r2SCAN linear response gives chalcopyrite As2GeMn a magnon bandwidth from linear-response theory of 42 meV, a linear-response Curie–Weiss temperature ΘCW of -454 K and a magnon velocity vm calculated by the linear-response method of 18.7 km/s.

DD-r2SCANH with spin-orbit coupling predicts that cubic Br6K2Te in Fm-3m, cubic has an energy by which the lowest direct gap exceeds the band gap with the DD-r2SCANH functional of 0.36 eV.

r2SCAN predicts that FeLa3Sb5 in P63/mcm, hexagonal has a volume of 27.8 Å^3/atom.

PBE gives N5Nb4 in I4/m, tetragonal a shear modulus G of 164 GPa and a modulus of elasticity of 409 GPa.

r2SCAN+U predicts that Fe2O7P2 in C2/c, monoclinic has a ΔEf of -2.16 eV/atom.

r2SCAN predicts that CdO in Fm-3m has a volume of 13.0 Å^3/atom. When CdO (Fm-3m) is measured, the volume is 12.95 Å³/atom (diffraction).

r2SCAN+rVV10 predicts that AgITe2 in C2, monoclinic has a magnetization M of 0.00 μB/atom.

a fit to the RPA's screening (on r2SCAN's bands) predicts that MgAl2S4 in Imma has a reciprocal screening length of 1.28 Å⁻¹.